Calculated properties

At the GGA-PBEsol level, MgZnO2 (space group P-4m2) (at 4 GPa) shows a computed smallest valence-to-conduction band gap at the same k-point of 2.000 eV. Measurements on MgZnO2 (alloy, P63mc) find a band gap of 4.5 eV (film). According to GGA-PBE, HfZr2CN2 (space group I4mm) has an average volume per atom of 12.3 Å3/atom. According to PET-OMAD-S (machine-learned potential), TiMoRu2 (space group P4/mmm) (+3% uniaxial strain along [001]) has an average volume per atom of 14.3 Å3/atom. According to HSE06@PBE, defect chalcopyrite CdGa2Se4 (space group I-4) (-0.75% biaxial strain in the (110) plane) has a computed band gap Eg of 2.26 eV. Experimentally, unstrained CdGa2Se4 (defect chalcopyrite, I-4) has a band gap of 2.43 eV (298 K). At the vdW-DF-C09 level, BaMnAsCl (space group Cm) shows a direction-averaged hole mass mh (harmonic mean) of 1.137 m_0 and a largest local spin magnetic moment μ_spin of 4.119 μ_B. At the r²SCAN level, LaPt5 (space group P6/mmm) (+1.6% [1-100] uniaxial strain, lateral dimensions fixed) (remark: doubtful) shows a density of electronic states g(E) within roughly 0.2 eV on either side of the Fermi level of 0.708 states/eV per atom. At the PET-OMAD-S (machine-learned potential) level, In2AlAsSb2 (space group Imm2) shows an average volume per atom of 30.3 Å3/atom. At the GGA-PBE level, cubic germanium(II) telluride shows an average volume per atom of 27.3 Å3/atom. When it is measured, the volume is 27.27 Å³/atom (diffraction).